ScPd (Pm-3m)
functional: MACE-MPA-0 (machine-learned potential)
K0: 99 GPa

C2PbSi (#160)
functional: SevenNet-l3i5 (machine-learned potential)
K0: 115 GPa

Pd2Ni2GeSi3 (Pm)
functional: MACE-MPA-0 (machine-learned potential)
K0: 150 GPa

PbMgS2 (R-3m)
functional: PBEsol
K0: 68 GPa

B2 YZn (#221)
functional: WC
K0: 68 GPa
experiment: bulk modulus 64.2 GPa (single crystal, from single-crystal elastic constants)

Cd3Se4Zn (#6)
functional: LDA
K0: 59 GPa

Ba2O6RuTa (#225)
functional: MACE-MPA-0 (machine-learned potential)
K0: 162 GPa

C2SiTi (#156)
functional: PBEsol
K0: 180 GPa

MgPbSeTe (#160)
functional: PET-MAD-S 1.6 (machine-learned potential)
K0: 46 GPa

HfSi4WZr2 (#6)
functional: PET-OMat-S (machine-learned potential)
K0: 159 GPa

fluorite-type BaCl2
functional: r2SCAN
K0: 33 GPa
experiment: BaCl2 (Pnma): bulk modulus 47.2 GPa

fluorite CdF2
functional: r2SCAN
K0: 115 GPa
experiment: bulk modulus 105.4 GPa (adiabatic)

CoFePt2 (#225)
functional: EAM (force field)
remark: not the ground state
K0: 240 GPa

N2TiW (#25)
functional: r2SCAN
K0: 348 GPa

Ti2NbCN2 (P3m1)
functional: MACE-MPA-0 (machine-learned potential)
K0: 279 GPa

AuLiTe (#70)
functional: PBE
K0: 23 GPa

CsCl-type HgLu (#221)
functional: PBE
K0: 71 GPa

GeIn2Mg3O8 (#8)
functional: SevenNet-0 (machine-learned potential)
K0: 133 GPa

Si3Sn (#115)
functional: r2SCAN
K0: 79 GPa

InAlP2 (P3m1), on the lattice of InAlAs2
functional: PET-MAD-S 1.6 (machine-learned potential)
K0: 48 GPa

Al2Co (#123)
functional: MACE-MPA-0 (machine-learned potential)
K0: 132 GPa

Ag3AuCl4 (I4/mmm)
functional: GFN1-xTB (tight binding)
remark: doubtful: it relaxed to a cell whose proportions differ from the given one's by over 8%
K0: 65 GPa

NW (#187), lattice fixed to that of TaN
functional: PET-OMat-S (machine-learned potential)
K0: 274 GPa
experiment: unstrained NW (P-6m2): bulk modulus 342 GPa (powder, hydrostatic volume compression)

ScIn2N3 (P3m1)
functional: PET-OMAD-S (machine-learned potential)
K0: 135 GPa

Al
functional: WC
K0: 85 GPa
experiment: bulk modulus 72.2 GPa (isothermal)

InO3Pb (#221)
functional: MACE-MPA-0 (machine-learned potential)
K0: 92 GPa

MgSn3O4 (P4mm)
functional: MACE-MPA-0+D3(BJ) (machine-learned potential)
K0: 48 GPa

Co3CuNi4 (#156)
functional: EAM (force field)
K0: 162 GPa

W
functional: SevenNet-0 (machine-learned potential)
K0: 300 GPa
experiment: bulk modulus 307 GPa

C2MoSi (#156)
functional: PET-OMat-S (machine-learned potential)
K0: 209 GPa

rutile (O2Ti)
functional: PBEsol
K0: 227 GPa
experiment: bulk modulus 209 GPa (rutile, from high-pressure experiments)

Sc2GaN3 (P-3m1), on the lattice of Sc2AlN3
functional: SevenNet-l3i5 (machine-learned potential)
K0: 233 GPa